Calculated properties

LiScSe2 [P-6m2] by DFT (PBEsol) (remark: doubtful) -> average electron effective mass 1.13 m0
Cd2MgZnTe4 [I-4], 1 + 1 superlattice by GLLB-SC -> average electron effective mass 0.13 m0
AlAsGaP [P-4m2], periodic 4/4 multilayer by DFT-LDA -> average electron effective mass 0.32 m0
Al2As2InP [Imm2] by DFT (PBE) -> average electron effective mass 0.09 m0
WMoSe2S2 [P-6m2], 4 + 4 superlattice by DFT (PBE) -> average electron effective mass 0.60 m0
Au2KNaO2Rb4 [P4/mmm], periodic 1/1 multilayer by revPBE -> average electron effective mass 0.37 m0
Al2GaInO6 [Pm], periodic 2/2 multilayer by r2SCAN meta-GGA -> average electron effective mass 0.33 m0
GeHf2O8Si [Cmmm] by r2SCAN meta-GGA -> average electron effective mass 0.44 m0
marcasite-type osmium diphosphide by r2SCAN meta-GGA -> average electron effective mass 0.71 m0
rock-salt CaSe [Fm-3m] by PBE+rVV10L -> average electron effective mass 0.39 m0
BaSrCuO2Br [R-3m], 2 + 2 superlattice by DFT-LDA (remark: doubtful) -> average electron effective mass 0.99 m0
AlInN4Sc2 [Pmma], periodic 2/2 multilayer by DFT (PBEsol) -> average electron effective mass 0.55 m0
LiSScSe [P-6m2], periodic 1/1 multilayer by DFT (PBEsol) -> average electron effective mass 1.04 m0
CsKP2Sn2 [P3m1], periodic 2/2 multilayer by r2SCAN meta-GGA -> average electron effective mass 0.16 m0
Cd3MgS2Se2 [Cmm2], periodic 1/1 multilayer by DFT (PBE) -> average electron effective mass 0.13 m0
ZrSnHf2O8 [Cmmm], 2 + 2 superlattice by DFT (PBE) -> average electron effective mass 0.60 m0
cubic strontium titanium trioxide by GLLB-SC -> average electron effective mass 0.74 m0 [measured: electron mass = 1.8 mₑ (roughly, a density-of-states mass, at light doping, below 9 K, from the electronic specific heat, on Nb-doped single crystals)]
AsCa4OP [I4mm], periodic 1/1 multilayer by DFT (PBEsol) -> average electron effective mass 0.27 m0
ScAlIn2N4 [P2/c], 2 + 2 superlattice by DFT (PBE) -> average electron effective mass 0.20 m0
CsCl-type caesium iodide [Pm-3m] by DFT (PBEsol) -> average electron effective mass 0.27 m0 [measured: electron mass = 0.96 m_e (CsCl type, polaron mass)]
InN2Sc [P3m1], periodic 3/3 multilayer by DFT (PBEsol) -> average electron effective mass 0.18 m0
BInN2 [P3m1] by PW91 -> average electron effective mass 0.15 m0
CdMg3S2Se2 [Pm], periodic 2/2 multilayer by DFT (PBEsol) -> average electron effective mass 0.19 m0
Ge2SeS [Pmc21] by r2SCAN meta-GGA -> average electron effective mass 0.25 m0